DFT results

compound & symmetry & system & expt. & functional & remark & result \\
\hline
cubic strontium fluoride & Fm3̄m, No. 225 & +2.4% equibiaxial strain in (110) & unstrained SrF2 (fluorite, Fm-3m): electronic permittivity = 2.07 & GGA-PBEsol & - & lowest zone-center optical phonon frequency (negative if imaginary) 184.5 cm^-1; average high-frequency dielectric constant 2.261 \\
SnCd₂GeO₆ & R3, No. 146 & - & - & SevenNet-l3i5 (machine-learned potential) & - & lowest zone-center optical phonon frequency (negative if imaginary) 94.12 cm^-1 \\
In₂PAs & P4̄m2, No. 115 & under 4 GPa pressure & - & GGA-PBEsol & - & lowest zone-center optical phonon frequency (negative if imaginary) 55.31 cm^-1 \\
2H-gallium(III) arsenide & - & - & - & GGA-PBEsol & - & lowest zone-center optical phonon frequency (negative if imaginary) 56.75 cm^-1 \\
ZnCu₇ & P2/m, No. 10 & - & - & GFN1-xTB (tight binding) & - & lowest zone-center optical phonon frequency (negative if imaginary) -27.32 cm^-1 \\
sudburyite (palladium antimonide) & - & - & - & GGA-PBE & - & lowest zone-center optical phonon frequency (negative if imaginary) 79.29 cm^-1 \\
Ag₁₇La₂ & R3̄m, No. 166 & - & - & GGA-PBEsol & - & lowest zone-center optical phonon frequency (negative if imaginary) 35.45 cm^-1 \\
Ga₂InAs₃ & P3m1, No. 156 & - & - & GGA-PBEsol & - & lowest zone-center optical phonon frequency (negative if imaginary) 42.11 cm^-1 \\
SnSiO₄ & P2₁, No. 4 & - & - & rigid-ion Morse (force field) & doubtful: it relaxed to a cell whose proportions differ from the given one's by over 8% & lowest zone-center optical phonon frequency (negative if imaginary) 104.4 cm^-1 \\
wurtzite magnesium sulphide & P6₃mc, No. 186 & - & - & GGA-PBEsol & - & lowest zone-center optical phonon frequency (negative if imaginary) 84.80 cm^-1 \\
Ga₇P₆As & Cm, No. 8 & - & - & GFN1-xTB (tight binding) & - & lowest zone-center optical phonon frequency (negative if imaginary) 63.24 cm^-1 \\
HgZnSe2 & P3m1 & +1.5% shear strain between [11-20] and [1-100] & - & Stillinger-Weber (force field) & - & lowest zone-center optical phonon frequency (negative if imaginary) 56.14 cm^-1 \\
KSrCO3F & P-6m2 & -0.75% uniaxial strain along [0001] & unstrained KSrCO3F (P-6m2): size of the birefringence = 0.1117 (at 532 nm, refractive indices measured at five wavelengths) & r²SCAN & - & lowest zone-center optical phonon frequency (negative if imaginary) 57.65 cm^-1; average high-frequency dielectric constant 2.255; polarization-averaged long-wavelength refractive index 1.502; Δn (ne − no) -0.108 \\
normal spinel magnesium orthostannate & - & - & - & GGA-PBEsol & - & lowest zone-center optical phonon frequency (negative if imaginary) 145.4 cm^-1; average high-frequency dielectric constant 3.867; polarization-averaged long-wavelength refractive index 1.966; Δn (ne − no) 0.000 \\
AuCd₂ & I4/mcm, No. 140 & - & - & LDA & - & lowest zone-center optical phonon frequency (negative if imaginary) 39.00 cm^-1 \\
Ag₄NaCl₅ & C2/m, No. 12 & - & - & GFN1-xTB (tight binding) & - & lowest zone-center optical phonon frequency (negative if imaginary) 31.35 cm^-1 \\
A15 vanadium-gallium & Pm3̄n, No. 223 & under 16 GPa pressure & - & GGA-PBEsol & - & lowest zone-center optical phonon frequency (negative if imaginary) 116.2 cm^-1 \\
VLi₂O₃ & Cc, No. 9 & - & - & PET-OMat-S (machine-learned potential) & - & lowest zone-center optical phonon frequency (negative if imaginary) 156.7 cm^-1 \\
PbSnSSe & R3m & - & - & PET-OMat-S (machine-learned potential) & - & lowest zone-center optical phonon frequency (negative if imaginary) 21.18 cm^-1 \\
GeSb2Se4 & - & sheet & - & GGA-PBEsol & - & lowest zone-center optical phonon frequency (negative if imaginary) 39.43 cm^-1 \\
magnesium germanium nitride (MgGeN₂) & R3m, No. 160 & -1% equibiaxial strain in (0001) & - & GGA-PBE & - & lowest zone-center optical phonon frequency (negative if imaginary) 151.5 cm^-1 \\
trigonal selenium & - & - & - & r2SCAN+D3(BJ) & - & lowest zone-center optical phonon frequency (negative if imaginary) 109.7 cm^-1 \\
GaCuPCl & R3m, No. 160 & uniaxial [0001] strain of +3% & - & GGA-PBE & - & lowest zone-center optical phonon frequency (negative if imaginary) 22.62 cm^-1 \\
SnSi₅ & I4̄m2, No. 119 & with the lattice vectors of GeSi₅ & - & PET-OMat-S (machine-learned potential) & - & lowest zone-center optical phonon frequency (negative if imaginary) 72.55 cm^-1 \\
rhombohedral Sb & R-3m & +2.25% biaxial strain in the (0001) plane, other dimensions held & - & PET-MAD-S 1.6 (machine-learned potential) & - & lowest zone-center optical phonon frequency (negative if imaginary) 114.8 cm^-1 \\
Pb₃C₂Ge & P3m1, No. 156 & - & - & PET-OMat-S (machine-learned potential) & - & lowest zone-center optical phonon frequency (negative if imaginary) 31.66 cm^-1 \\
SnHfSr₂O₆ & Fm3̄m, No. 225 & - & - & r2SCAN+D3(BJ)-ATM & - & lowest zone-center optical phonon frequency (negative if imaginary) -161.8 cm^-1; average high-frequency dielectric constant 3.886; polarization-averaged long-wavelength refractive index 1.971; Δn (ne − no) 0.000 \\
Si₃Ge₂Sn & P3m1, No. 156 & - & - & GFN1-xTB (tight binding) & - & lowest zone-center optical phonon frequency (negative if imaginary) 39.12 cm^-1 \\
CuAu-ordered AlGaN₂ & - & uniaxial ε_[001] = +3%, ε⊥ = 0 & Al0.5Ga0.5N (alloy, P63mc): electronic permittivity = 4.4 (film, in the basal plane, infrared ellipsometry) & GGA-PBE & - & lowest zone-center optical phonon frequency (negative if imaginary) 243.2 cm^-1; average high-frequency dielectric constant 5.346; polarization-averaged long-wavelength refractive index 2.312; Δn (ne − no) -0.002 \\
PtIrSi₂ & Pmn2₁, No. 31 & - & - & SevenNet-0 (machine-learned potential) & - & lowest zone-center optical phonon frequency (negative if imaginary) 34.34 cm^-1 \\
Cd₂SrAs₂ & P3̄m1, No. 164 & uniaxial ε_[11̄00] = +3%, ε⊥ = 0 & - & PET-MAD-S 1.6 (machine-learned potential) & - & lowest zone-center optical phonon frequency (negative if imaginary) 58.64 cm^-1 \\
rocksalt hafnium monocarbide & - & +2.25% [001]/[110] shear strain & - & LDA & - & lowest zone-center optical phonon frequency (negative if imaginary) 449.7 cm^-1 \\